DFT results

silver tin selenide Ag4SnSe5 [P-1], (001)-oriented surface
functional: r2SCAN+rVV10
work function: 5.33 eV

NaGe2N3 [Cmc21]
functional: r2SCAN+rVV10
density: 4.79 g/cm³
cohesive energy: 4.32 eV/atom

Cu-Ag compound Cu9Ag [C2/m]
functional: r2SCAN meta-GGA
net moment: 0.00 μB per atom

scandium aluminum nitride ScAl7N8 [Cm]
functional: the study of doping limits (r2SCAN, against HSE06's band edges)
n-type doping limit below the conduction-band bottom: -0.08 eV
p-type doping limit above the valence-band top: 0.69 eV

3C-SiC [F-43m], (111) surface
functional: r2SCAN meta-GGA
remark: may be polar
surface energy: 4.25 J/m²
experiment: SiC (phase not stated): mean surface energy 2.8 J/m² (ceramic)

Sb2AsSe2 [C2/m]
functional: r2SCAN+D4
step in the vacuum level across a free layer: 0.00 eV

zinc chromium titanium nitride Zn8CrTi7N16 [P1]
functional: r2SCANh
computed band gap: 2.25 eV

sodium bismuth titanium oxide NaBiTi2O6 [R3]
functional: r2SCAN meta-GGA
density: 5.99 g/cm³
energy above competing phases: 12 meV/atom
cohesive energy: 5.62 eV/atom
experiment: Na0.5Bi0.5TiO3 (alloy, rhombohedral perovskite, R3c): density 6.01 g/cm³ (ceramic, X-ray density, powder XRD Rietveld)

GaAl7N8 [Cm]
functional: a calculation of effective masses (r2SCAN on HSE06's structure, without spin-orbit coupling)
density-of-states mass of the electrons: 0.30 mₑ
density-of-states mass of the holes: 1.72 mₑ
mean hole mass: 1.04 mₑ
electrons' least distance to the next band, among the states near their edge: 1.00 eV
electron mass in the lightest direction: 0.30 mₑ
electron mass in the heaviest direction: 0.32 mₑ

CuAlTeSe [I212121]
functional: r2SCAN+rVV10
density: 5.11 g/cm³
energy above competing phases: 26 meV/atom
cohesive energy: 3.81 eV/atom

In36RuTe18Se17 [P3m1]
functional: HSE06 hybrid DFT
computed band gap: 0.00 eV

tungsten nitride W5N6 [P63/mcm], (11-20)-oriented surface
functional: r2SCAN meta-GGA
work function: 5.11 eV

O3-NaCoO2 [R-3m]
functional: r2SCAN+rVV10
electrons' distance to the next band at their edge: 0.88 eV
holes' least distance to the next band, among the states near their edge: 0.44 eV
hole mass in the lightest direction: 4.47 mₑ
hole mass in the heaviest direction: 4.53 mₑ
distance from the holes' edge to the other spin's: 0.00 eV
holes' distance to the next band at their edge: 0.71 eV

Mg2BiN [R-3m], (0001) surface
functional: the study of adsorption in HSE06 (starting from r2SCAN+rVV10's structures)
adsorption energy of H by HSE06: -0.38 eV

Ga2TeS [P-6m2]
functional: r2SCAN+rVV10
density: 4.82 g/cm³
energy above competing phases: 81 meV/atom
cohesive energy: 3.43 eV/atom

zincblende GaP [F-43m]
functional: the study of doping limits (r2SCAN, against HSE06's band edges)
n-type doping limit below the conduction-band bottom: -0.144 eV
p-type doping limit above the valence-band top: -0.82 eV

Cr-Ru compound Cr11Ru4 [P42/mnm]
functional: r2SCAN meta-GGA
volume: 12.7 Å³ per atom

CaFe2O4-type BaGd2O4
functional: HSE06 hybrid DFT
computed least direct gap: 4.68 eV

L12 Fe3Ga
functional: r2SCAN with the RPA's correction
mean energy of a set of vacancies with the RPA's correction: 1.94 eV

alpha-GeTe [R3m]
functional: HSE06 with spin-orbit coupling
computed band gap: 0.60 eV
experiment: optical gap 0.5 eV

wolframite-type ScTaO4 [P2/c]
functional: r2SCAN meta-GGA
volume: 11.6 Å³ per atom

CaAgAsO4 [Cmcm]
functional: r2SCANh
volume: 13.8 Å³ per atom

Ga2Al4O9 [P-3c1], interstitial C
functional: r2SCAN, against HSE06's band edges
defect's donor level, below the conduction-band bottom: 2.31 eV
defect's acceptor level, above the valence-band top: 4.34 eV
defect's deepest level, from the nearer band edge: 3.01 eV

strontium zinc arsenide Sr2Zn2As3 [C2/m]
functional: r2SCAN+rVV10
elongation of the equilibrium shape: 1.173
flatness of the equilibrium shape: 1.03
share of the equilibrium shape on its main form of face: 27 %
mean surface energy of the equilibrium shape: 0.76 J/m²
formation energy of a 5 nm particle: -0.811 eV per atom
sphericity of the equilibrium shape: 0.92

lead vanadium oxide Pb2V3O9 [Cc]
functional: r2SCAN+U
density: 6.17 g/cm³
energy above competing phases: 5 meV/atom

Sr-Au-Al compound SrAu2Al5 [Immm]
functional: r2SCAN meta-GGA
volume: 19.5 Å³ per atom

silver copper indium telluride AgCu3In4Te8 [P1]
functional: r2SCAN+rVV10
shear modulus: 19 GPa
Young's modulus: 51 GPa

zinc vanadium oxide ZnV2O6 [Pbcn]
functional: r2SCAN meta-GGA
bulk modulus: 161 GPa
experiment: ZnV2O6 (monoclinic ambient phase, C2/m): bulk modulus 129 GPa (300 K, high-pressure synchrotron powder XRD)

CaRhSn2 [Cmcm]
functional: r2SCAN meta-GGA
bulk modulus: 75 GPa

Fe-Co compound Fe7Co [Im-3m], Al interstitial defect (Al_i)
functional: r2SCAN meta-GGA
remark: with one Fe atom pushed out of its site
volume that one added Al atom takes up: 21.9 Å³

Ti-Pd-Cu compound Ti2PdCu2 [Immm]
functional: r2SCAN meta-GGA
shear modulus: 52 GPa
Young's modulus: 139 GPa

Ga4SnSb2Se [I-42m], (101)-oriented surface
functional: r2SCAN+rVV10
surface energy: 0.72 J/m²